[DFT (r2SCAN)] MoCu (#123), on the lattice of AuCu: resistivity times mean free path, ρλ (in the basal plane) = 6.313 10⁻¹⁶ Ω m², resistivity times mean free path, ρλ (along c) = 12.63 10⁻¹⁶ Ω m²
[DFT (r2SCAN)] B1 ScP: volume = 18.8 Å³ per atom; vs observed: volume 18.74 Å³/atom (diffraction)